BiO9Ru3 (R-3, No. 148)
functional: HSE06+D3
computed least direct gap: 1.97 eV
density: 6.65 g/cm³
energy above competing phases: 90 meV/atom

NaBiTe2 (Fd-3m)
functional: DFT (r2SCAN)
computed least direct gap: 1.76 eV

MoO14Sn2Ti2W (P-1, No. 2)
functional: hybrid DFT (HSE06)
computed least direct gap: 3.05 eV
computed band gap with spin-orbit coupling: 3.05 eV

cesium hydride (Pm-3m, No. 221)
functional: hybrid DFT (HSE06)
computed least direct gap: 3.65 eV
observed: CsH (Fm-3m): band gap 4.4 eV (at zero pressure)

LuCuSe2 (C2/m)
functional: hybrid DFT (HSE06)
computed least direct gap: 2.14 eV

AlTa4S8 (R3m)
functional: hybrid DFT (HSE06)
computed least direct gap: 0.63 eV

Al2SeSi (Pna2_1, No. 33)
functional: hybrid DFT (HSE06)
computed least direct gap: 2.11 eV
computed band gap with spin-orbit coupling: 1.92 eV
density: 2.85 g/cm³
energy above competing phases: 75 meV/atom

B2CCa3N6Na2 (P4_2/nnm, No. 134)
functional: r2SCAN0
computed least direct gap: 4.19 eV
density: 2.48 g/cm³
energy above competing phases: 24 meV/atom

calcium ferrite-type CrNaO4Ti
functional: hybrid DFT (HSE06)
computed least direct gap: 3.31 eV

Ag2BiBrClF3 (P-1)
functional: hybrid DFT (HSE06)
computed least direct gap: 3.10 eV
computed band gap with spin-orbit coupling: 3.05 eV
density: 4.97 g/cm³
energy above competing phases: 32 meV/atom

As2O5Ti (P2_1, No. 4)
functional: hybrid DFT (HSE06)
computed least direct gap: 4.88 eV
computed band gap with spin-orbit coupling: 4.76 eV
density: 2.94 g/cm³
energy above competing phases: 35 meV/atom

KBiO3 (R-3)
functional: hybrid DFT (HSE06)
computed least direct gap: 2.88 eV
computed band gap with spin-orbit coupling: 2.80 eV
density: 5.76 g/cm³
energy above competing phases: -41 meV/atom
observed: KBiO3 (phase not stated): band gap 2.04 eV

LiPr2TaO6 (P21/c)
functional: hybrid DFT (HSE06)
remark: 4f levels left out
computed least direct gap: 5.65 eV

Ba6IrO8 (Fm-3m, No. 225)
functional: hybrid DFT (HSE06)
computed least direct gap: 1.68 eV

CsLa3SnTe3 (Pmmn)
functional: hybrid DFT (HSE06)
computed least direct gap: 0.21 eV

IrPoSi (P2_1/c, No. 14)
functional: r2SCANh
computed least direct gap: 1.22 eV
computed band gap with spin-orbit coupling: 0.83 eV
density: 11.59 g/cm³
energy above competing phases: 111 meV/atom

Ag5AuBiCs12Se4Ta5Te20 (F222, No. 22)
functional: DFT (r2SCAN)
computed least direct gap: 0.50 eV
computed band gap with spin-orbit coupling: 0.44 eV

AlCa2FO4Sr (I4/mcm, No. 140)
functional: hybrid DFT (HSE06)
computed least direct gap: 6.91 eV

Mg5O7Zn2 (Cmc2_1, No. 36)
functional: hybrid DFT (HSE06)
computed least direct gap: 4.37 eV
density: 3.65 g/cm³
energy above competing phases: 62 meV/atom

Cl4SSc4Se3 (P2_1/m, No. 11)
functional: r2SCAN+D4
computed least direct gap: 1.81 eV

AlAsO3 (P6322)
functional: hybrid DFT (HSE06)
computed least direct gap: 5.55 eV

rock-salt calcium sulfide
functional: HSE06+D3
computed least direct gap: 4.23 eV
density: 2.72 g/cm³
observed: smallest direct gap 5.34 eV, density 2.6 g/cm³ (cubic)

CaO8PbW2 (I-4, No. 82)
functional: hybrid DFT (HSE06)
computed least direct gap: 4.87 eV
computed band gap with spin-orbit coupling: 4.29 eV

Al2CTe (I-42d, No. 122)
functional: r2SCAN+rVV10
computed least direct gap: 1.04 eV